Task: estimate the PBEsol result for monoclinic ordered AlAs<sub>0.75</sub>Sb<sub>0.25</sub> (space group No. 8) (+1.5% biaxial strain in the (010) plane) (remark: without LO-TO splitting).
Answer: top optical phonon 350 cm-1

Task: estimate the SevenNet-l3i5 (machine-learned potential) result for trigonal Hg<sub>2</sub>Zn<sub>4</sub>Se<sub>3</sub>Te<sub>3</sub> (space group No. 156) (+4.5% shear strain between [11-20] and [0001]) (remark: without LO-TO splitting).
Answer: top optical phonon 192 cm-1

Q: What does WC give for Ag3Zn (space group Pm-3m) (remark: without LO-TO splitting)?
A: The top optical phonon is 198 cm-1.

Q: What does EAM (force field) give for trigonal NiAl<sub>2</sub> (space group No. 164) (remark: without LO-TO splitting)?
A: The top optical phonon is 328 cm-1.

Task: estimate the PET-OMAD-S (machine-learned potential) result for cubic LiNiAl<sub>2</sub> (space group No. 225) (remark: without LO-TO splitting).
Answer: top optical phonon 470 cm-1

Q: What does rigid-ion Morse (force field) give for Sr2ZrTiO6 (space group Fm-3m) (remark: without LO-TO splitting)?
A: The top optical phonon is 927 cm-1.

Q: What does PBE+rVV10L give for cubic Mn<sub>3</sub>RhN (space group No. 221) (remark: without LO-TO splitting)?
A: The top optical phonon is 594 cm-1.

Task: estimate the SevenNet-l3i5 (machine-learned potential) result for rhombohedral NiAg (space group No. 166) (remark: without LO-TO splitting).
Answer: top optical phonon 228 cm-1

Q: What does PBEsol give for tetragonal TaAl (space group No. 123) (+2% uniaxial strain along [001]) (remark: without LO-TO splitting)?
A: The top optical phonon is 285 cm-1.

Q: What does Stillinger-Weber (force field) give for a free-standing 2D crystal of ordered W<sub>0.5</sub>Mo<sub>0.5</sub>SSe (+1.5% biaxial strain in its plane) (remark: without LO-TO splitting)?
A: The top optical phonon is 466 cm-1.

Task: estimate the MACE-MPA-0 (machine-learned potential) result for Pb5STe4 (space group C2/m) (remark: without LO-TO splitting).
Answer: top optical phonon 204 cm-1

Task: estimate the PET-OMat-S (machine-learned potential) result for trigonal GeMg<sub>2</sub>Se<sub>3</sub> (space group No. 164) (remark: without LO-TO splitting).
Answer: top optical phonon 300 cm-1

Q: What does PBEsol give for orthorhombic Ca<sub>2</sub>Si (-1% uniaxial strain along [010]) (remark: without LO-TO splitting)?
A: The top optical phonon is 265 cm-1.

Q: What does Stillinger-Weber (force field) give for HgCd2SeTe2 (space group P3m1) (remark: without LO-TO splitting)?
A: The top optical phonon is 238 cm-1.

Q: What does PBEsol give for cubic NiFe<sub>2</sub> (space group No. 225) (remark: without LO-TO splitting)?
A: The top optical phonon is 274 cm-1.

Q: What does PET-OMAD-S (machine-learned potential) give for α-CaF<sub>2</sub> (+0.75% uniaxial strain along [110]) (remark: without LO-TO splitting)?
A: The top optical phonon is 317 cm-1.
In experiments on unstrained CaF2 (fluorite, Fm-3m), the highest zone-centre phonon is 323 cm⁻¹ (single crystal, 300 K, Raman spectroscopy).

Q: What does PET-OMat-S (machine-learned potential) give for trigonal AlBNP (space group No. 156) (remark: without LO-TO splitting)?
A: The top optical phonon is 841 cm-1.

Q: What does PBEsol give for cubic AuSiAs (space group No. 216) (on the lattice of NiSiAs) (remark: without LO-TO splitting)?
A: The top optical phonon is 325 cm-1.

Task: estimate the MACE-MPA-0 (machine-learned potential) result for tetragonal ordered HgSe<sub>0.5</sub>Te<sub>0.5</sub> (space group No. 115) (-4.5% uniaxial strain along [001]) (remark: without LO-TO splitting).
Answer: top optical phonon 130 cm-1

Task: estimate the GFN1-xTB (tight binding) result for hexagonal ordered Si<sub>0.5</sub>Ge<sub>0.5</sub> (space group No. 187) (+0.8% biaxial strain in the (10-10) plane) (remark: without LO-TO splitting).
Answer: top optical phonon 429 cm-1
Experimentally, Si0.5Ge0.5 (diamond-type random alloy, Fd-3m) has a highest zone-centre phonon of 490 cm⁻¹ (film, 300 K, Raman scattering).

Task: estimate the rVV10 result for orthorhombic ordered Sn<sub>0.5</sub>Ge<sub>0.5</sub>Se (space group No. 26) (-4.5% uniaxial strain along [100], other dimensions held) (remark: without LO-TO splitting).
Answer: top optical phonon 206 cm-1

Q: What does SevenNet-0 (machine-learned potential) give for rhombohedral ordered Ba<sub>2</sub>Zn<sub>0.5</sub>Cd<sub>0.5</sub>Sn (space group No. 166) (remark: without LO-TO splitting)?
A: The top optical phonon is 62 cm-1.

Task: estimate the r2SCAN result for tetragonal IrO<sub>2</sub> (space group No. 136) (remark: without LO-TO splitting).
Answer: top optical phonon 755 cm-1
In experiments on it, the highest zone-centre phonon is 752 cm⁻¹ (rutile, A1g, highest of Raman-active modes only, Raman scattering).

Q: What does LDA give for wurtzite BN (+2% biaxial strain in the (0001) plane) (remark: without LO-TO splitting)?
A: The top optical phonon is 1110 cm-1.
In experiments on unstrained BN (hexagonal, P63/mmc), the highest zone-centre phonon is 1370 cm⁻¹ (Lorentz oscillator parameters from literature infrared data).

Task: estimate the MACE-MPA-0 (machine-learned potential) result for Al6PAs3Sb2 (space group P3m1) (remark: without LO-TO splitting).
Answer: top optical phonon 269 cm-1

Q: What does SevenNet-l3i5+D3(BJ) (machine-learned potential) give for tetragonal SrPbTiSnO<sub>6</sub> (space group No. 99) (remark: without LO-TO splitting)?
A: The top optical phonon is 747 cm-1.

Task: estimate the PBE result for Sc2YN3 (space group Immm) (remark: without LO-TO splitting).
Answer: top optical phonon 534 cm-1

Q: What does MACE-MPA-0 (machine-learned potential) give for orthorhombic ordered In<sub>0.2</sub>Al<sub>0.8</sub>As<sub>0.8</sub>Sb<sub>0.2</sub> (space group No. 44) (remark: without LO-TO splitting)?
A: The top optical phonon is 336 cm-1.

Task: estimate the PBE result for hexagonal HfN (space group No. 194) (-2% biaxial strain in the (0001) plane) (remark: without LO-TO splitting).
Answer: top optical phonon 645 cm-1

Task: estimate the PBE result for HfNbN2 (space group P-6m2) (on the lattice of HfMoN2) (remark: without LO-TO splitting).
Answer: top optical phonon 641 cm-1

Q: What does PBEsol give for trigonal VRuSi (space group No. 157) (remark: without LO-TO splitting)?
A: The top optical phonon is 498 cm-1.

Q: What does PBEsol give for trigonal TiO<sub>2</sub> (space group No. 154) (on the lattice of GeO2) (remark: without LO-TO splitting)?
A: The top optical phonon is 890 cm-1.
Experiment gives unstrained TiO2 (rutile, P42/mnm) a highest zone-centre phonon of 826 cm⁻¹ (single crystal, B2g mode).